1. trigonal W4S3Se5 in P3m1, +2.4% biaxial strain in the (0001) plane, other dimensions held: HSE06+D3(BJ) calculated E_g 0.5 eV
2. rhombohedral TiAl2MgO6 in R3: DFT (LDA) cell volume per atom 9 Å³ per atom
3. cubic Cu2ScMg in Fm-3m: PET-OMAD-S (machine-learned potential) Hill-averaged shear modulus G_H 39.35 GPa, isotropic Young's modulus in the Voigt–Reuss–Hill (VRH) scheme 101.9 GPa, elastic constant C11 112.0 GPa, elastic constant C12 67.91 GPa, elastic constant C44 57.99 GPa, ν (Hill average) 0.294
4. RbTaF6 in Fm-3m, +1% uniaxial strain along [001]: PET-OMat-S (machine-learned potential) strain-induced change in total energy 0.270 meV atom⁻¹, uniaxial tensile stress (negative in compression) 0.313 GPa
5. trigonal Zn2Pb2S3Te in P3m1: hybrid DFT (HSE06) average electron effective mass 0.52 m_e
6. monoclinic Ni10PtFe in C2/m, -2.4% uniaxial strain along [010]: DFT (r2SCAN) calculated E_g 0.0 eV
7. tetragonal ZnAg2Mg in P4/mmm: DFT (PBEsol) mean density of states in a window of roughly ±0.2 eV centred on E_F 0.256 states/eV per atom, Drude plasma energy ħω_p averaged over directions 8.751 eV, basal-plane Drude plasma energy ħω_p 8.691 eV, ħω_p,c 8.871 eV, direction-averaged ρλ 8.662 10⁻¹⁶ Ω m², ρλ perpendicular to the c-axis 8.764 10⁻¹⁶ Ω m²
8. monoclinic Fe9Ge in C2/m: DFT (r2SCAN) shortest Fe–neighbor distance in the first coordination shell 2.447 Å, longest Fe bond length in the first coordination shell 2.973 Å
9. Mg2Ge2As3P in C2: MACE-MPA-0 (machine-learned potential) cell volume per atom 25 Å³ per atom
10. cubic Zn2AgSc in F-43m: DFT (PBEsol) calculated E_g 0.0 eV
11. plattnerite (lead(IV) oxide), +1.5% uniaxial strain along [100], other dimensions held: DFT (PBEsol) calculated E_g 0.0 eV [measured: unstrained PbO2 (β, P42/mnm): optical gap 1.7 eV]
12. rhombohedral copper aluminum telluride in R-3m: DFT (PBEsol) mean density of states in a window of roughly ±0.2 eV centred on E_F 0.470 states/eV per atom, ⟨v_F⟩ 5.925 10⁵ m/s, Hill-averaged shear modulus G_H 31.57 GPa, isotropic Young's modulus in the Voigt–Reuss–Hill (VRH) scheme 82.93 GPa, elastic constant C11 116.2 GPa, elastic constant C12 52.45 GPa
13. monoclinic lead metaantimonate in C2/m: DFT (r2SCAN) formation energy per atom -1.4 eV per atom
14. ZrTaVSi6 in P2: PET-OMAD-S (machine-learned potential) (remark: without LO-TO splitting) highest optical phonon frequency at Γ 405 cm^-1
15. monoclinic Hf4Te3Se in C2: DFT (PBEsol) (remark: without LO-TO splitting) highest optical phonon frequency at Γ 215 cm^-1
16. tetragonal GaLa4Mg in P4/mmm: DFT (PBEsol) frequency of the lowest Γ-point optical mode (negative values denote imaginary frequencies) 31.91 cm^-1
17. trigonal Sc2CF2 in P-3m1: r2SCAN+SOC (remark: doubtful) directionally averaged hole effective mass (harmonic mean) 1.091 m_e
18. vacancy-ordered double perovskite cesium zirconium bromide: DD-r2SCANH+SOC calculated E_g 5.3 eV [measured: Cs2ZrBr6 (Fm-3m): optical gap 3.76 eV (nanostructure, UV-visible absorption onset)]
19. cubic InTlCs2F6 in Fm-3m: WC calculated E_g 4.1 eV
20. Ir2Cu5 in C2/m: DFT (PBEsol) cell volume per atom 12 Å³ per atom
21. Nb3Mo3RuIr in Pmm2: vdW-DF3-opt1 calculated E_g 0.0 eV
22. rhombohedral HgPtF6 in R-3: revM11 calculated minimum direct band gap 9.834 eV
23. Zn2STe in P3m1, +1.5% uniaxial strain along [0001]: DFT (r2SCAN) cell volume per atom 24 Å³ per atom
24. CuAu-I AlGaAs2, -2.25% biaxial strain in the (100) plane: DFT (PBEsol) frequency of the lowest Γ-point optical mode (negative values denote imaginary frequencies) 75.15 cm^-1, Tr(κ_L)/3 at 300 K 35.16 W m⁻¹ K⁻¹, phonon thermal conductivity perpendicular to the c-axis at 300 K 37.01 W m⁻¹ K⁻¹, phonon thermal conductivity along the c-axis at 300 K 31.47 W m⁻¹ K⁻¹, average lattice thermal conductivity of the isotopically pure crystal at 300 K 35.61 W m⁻¹ K⁻¹ [measured: unstrained Al0.5Ga0.5As (alloy, F-43m): thermal conductivity 11 W/(m K) (alloy)]
25. orthorhombic In3SbP3As in Amm2: DFT (r2SCAN) ρ 5.077 g/cm^3, mean distance to the closest neighbouring atom 2.581 Å, cell parameter a 4.150 Å, cell length b 9.572 Å, c lattice constant 10.44 Å, avg. NN distance at the Sb site (4 neighbors) 2.721 Å
26. trigonal MnZn2I6 in P-31m: rVV10 magnetization M 0.6 Bohr magnetons per atom
27. tetragonal Ti3HfP2 in I4mm: PET-OMAD-S (machine-learned potential) formation energy per atom -1.2 eV per atom
28. tetragonal LiRhCa2N in P4/mmm: DFT (PBEsol) ρλ perpendicular to the c-axis 32.89 10⁻¹⁶ Ω m², ρ_0 × λ (∥ c) 7.040 10⁻¹⁶ Ω m², ν (Hill average) 0.261, polycrystalline longitudinal sound velocity 5.849 km s⁻¹, transverse elastic wave velocity in the polycrystal 3.328 km s⁻¹, θ_D from elastic constants 413.6 K
29. IrRhZnAl in F-43m, -2.4% biaxial strain in the (110) plane, other dimensions held: DFT (PBEsol) frequency of the lowest Γ-point optical mode (negative values denote imaginary frequencies) 188.3 cm^-1
30. orthorhombic TiCa2O4 in Pbam: SevenNet-0 (machine-learned potential) formation energy per atom -3.1 eV per atom
31. Cu2NiSnO4 in P2/m: PBEsol+U magnetization M 0.2 Bohr magnetons per atom
32. CaAu3Si in I4mm: hybrid DFT (HSE06) (remark: doubtful: it relaxed to a cell whose proportions differ from the given one's by over 8%) mean density of states in a window of roughly ±0.2 eV centred on E_F 0.287 states/eV per atom